Calculated properties

At the optB86b-vdW level, tin tetrafluoride (SnF4) (#139) shows a unit-cell parameter a of 4.117 Å and a unit-cell parameter c of 7.904 Å. Measurements on it find a = 4.048, c = 7.93 Å (SnF4 type).
According to BLYP, manganese distannide (MnSn2) (#140) has a spin contribution to the Mn magnetic moment of 3.11 μB. As measured, it has an ordered moment of 2.33 μB (tetragonal, for Mn, 4.2 K).
According to MACE-MPA-0 (a learned potential that was trained on PBE), at its own relaxed structure and not DFT's, bixbyite indium sesquioxide has an E_form of -1.53 eV atom⁻¹. Experiment gives it a formation enthalpy of -925.27 kJ/mol, or -1.918 eV/atom (298 K).
According to PBE+D3, iron(II) metasilicate (FeSiO3) (#61) (remark: D3 may have made this false; it relaxed far from the starting structure) has a unit-cell parameter a of 5.347 Å, a b-axis length of 19.136 Å and a unit-cell parameter c of 8.939 Å. Measurements on it find a = 5.236 Å (293 K, powder X-ray diffraction, on the paper's own axes).
At the vdW-DF3-opt2 level, PbFeO(BO3) (Pnma) shows a volume per atom of 12.2 Å3/atom. In the lab, it shows a volume of 12.39 Å³/atom (293 K, diffraction).
At the r2SCAN0 level, thallium gallium ditelluride (TlGaTe2) (#140) shows a volume per atom of 31.5 Å3/atom. Measurements on TlGaTe2 (I4/mcm) find a volume of 30.48 Å³/atom (diffraction).
According to HSE06+D3, RbPb2Cl5 (#14) has a volume per atom of 27.4 Å3/atom.
At the SCAN level, orthorhombic sodium fluoborate shows an E_form of -3.19 eV atom⁻¹. In experiments on it, the formation enthalpy is -1844 kJ/mol.